formula & space group & system & theory & remark & result & observed \\
\hline
NbBi$_2$KO$_6$ & R3 & - & DFT-PBEsol & - & onset of strong absorption (10 per μm) 3.142 eV; reflectance at 589 nm 21.23 %; refractive index at 589 nm 2.709; extinction coefficient at 589 nm 0.000; refractive index at 193 nm 1.762; extinction coefficient at 193 nm 1.663 & - \\
Mg2CuHg3O6 & C2/m & - & DFT-r2SCAN & - & largest spin moment on one atom 0.686 μB & - \\
ZrHf$_2$O & Cc & under biaxial strain of +1% in the (001) plane & DFT-PBEsol & - & volume 17.2 Å³/atom & - \\
CuIn2PtO6 & R3 & - & r2SCAN-L & - & net magnetic moment 0.10 μB/atom & - \\
C$_4$H$_{24}$Cl$_2$N$_8$NiO$_8$S$_4$ & P$\bar{1}$ & - & rVV10 & - & largest spin moment on one atom 1.517 μB & - \\
2H-stannic sulfide & P$\bar{3}$m1 & +1.2% [1$\bar{1}$00]/[11$\bar{2}$0] shear strain & r2SCAN+D3(BJ) & doubtful & hole mass (harmonic mean over directions) 1.155 m_e & - \\
NiSeO$_3$ (nickel(II) selenite) & Pnma & under biaxial strain of -4.5% in the (001) plane & DFT-r2SCAN & not the ground state & largest spin moment on one atom 1.689 μB; energy relative to the unstrained cell 28.62 meV/atom; mean in-plane stress, positive in tension -9.922 GPa & unstrained NiSeO3 (Pnma): ordered moment = 2.11 μB (for Ni, 2.3 K, neutron powder diffraction) \\
BeHgGe2As4 & Aem2 & - & SOGGA11 & doubtful: it includes the strain energy of another functional's geometry & energy relative to the I-42m order 8.582 meV/atom & - \\
Na$_2$Mo$_2$O$_7$ (disodium dimolybdate) & P$\bar{1}$ & - & SevenNet-0 (machine-learned potential) & - & lowest optical phonon at the zone centre (negative if imaginary) 41.02 cm⁻¹ & - \\
ZrMnY$_2$S$_6$ & R3 & under biaxial strain of -0.8% in the (10$\bar{1}$0) plane & DFT-HSE06 & - & largest spin moment on one atom 4.503 μB; energy relative to the unstrained cell 0.972 meV/atom; mean in-plane stress, positive in tension -0.785 GPa & - \\
Mn$_8$O & Fm$\bar{3}$m & - & vdW-DF-cx & doubtful & net magnetic moment 0.08 μB/atom & - \\
IrMo$_2$O$_6$ & P$\bar{3}$m1 & - & r2SCAN+SOC & not the ground state & density of states within about 0.2 eV of the Fermi level 0.179 states/eV per atom; largest spin moment on one atom 1.781 μB; largest orbital moment on one atom, in size 0.058 μB & - \\